DFT results

When Ti2PbC MAX phase is calculated with PBE, the density of states within about 0.2 eV of the Fermi level is 0.523 states/eV per atom. We ran LDA on tetragonal ordered Zr0.5Ti0.5N in P4/mmm, no. 123 and found that its density of states within about 0.2 eV of the Fermi level is 0.427 states/eV per atom and its mean Fermi velocity is 7.105 10⁵ m/s. When cubic iron germanide Fe3Ge in Pm-3m, no. 221 (under uniaxial strain of -1.5% in the [110] direction) is calculated with PBE, the density of states within about 0.2 eV of the Fermi level is 0.715 states/eV per atom, the mean Fermi velocity is 2.451 10⁵ m/s, the spin polarisation near the Fermi level is -63.03 % and the largest spin moment on one atom is 2.155 μB. Experiment gives unstrained Fe3Ge (Pm-3m) an ordered moment of 2.2 μB (for Fe, by magnetisation measurements). We ran RPBE+SOC on ScNbN2Cl2 in P-6m2 and found that its density of states within about 0.2 eV of the Fermi level is 0.723 states/eV per atom. We ran PBE on RuNbO4 in Cmmm (+2.25% shear strain between [100] and [010]) and found that its density of states within about 0.2 eV of the Fermi level is 0.566 states/eV per atom, its spin polarisation near the Fermi level is -45.94 %, its largest spin moment on one atom is 0.804 μB, its energy relative to the unstrained cell is 0.466 meV/atom and its shear stress is 0.595 GPa. When tetragonal Si3C in P-4m2, no. 115 is calculated with r²SCAN+D3(BJ), the density of states within about 0.2 eV of the Fermi level is 0.083 states/eV per atom. We ran PBE on an ultrathin sheet of tungsten telluride WTe2 and found that its density of states within about 0.2 eV of the Fermi level is 0.153 states/eV per atom. We ran LDA on monoclinic Ti5CN4 in C2/m, no. 12 and found that its density of states within about 0.2 eV of the Fermi level is 0.342 states/eV per atom. We ran AM05 on rhombohedral RuNi intermetallic in R-3m, no. 166 (+1.5% equibiaxial strain in (0001)) and found that its density of states within about 0.2 eV of the Fermi level is 1.451 states/eV per atom and its mean Fermi velocity is 3.471 10⁵ m/s. We ran vdW-DF-cx+U on TiCrO2Br2 in Pmm2 and found that its density of states within about 0.2 eV of the Fermi level is 0.640 states/eV per atom, its spin polarisation near the Fermi level is 100 % and its largest spin moment on one atom is 3.190 μB. When fcc CoH is calculated with PBE, the density of states within about 0.2 eV of the Fermi level is 0.634 states/eV per atom, the mean Fermi velocity is 3.468 10⁵ m/s, the spin polarisation near the Fermi level is -56.86 % and the largest spin moment on one atom is 1.218 μB. In experiments on it, the ordered moment is 1.3 μB (powder, for Co). When rock-salt TiN in Fm-3m (+1.2% biaxial strain in the (001) plane) is calculated with revPBE, the density of states within about 0.2 eV of the Fermi level is 0.437 states/eV per atom and the mean Fermi velocity is 6.865 10⁵ m/s.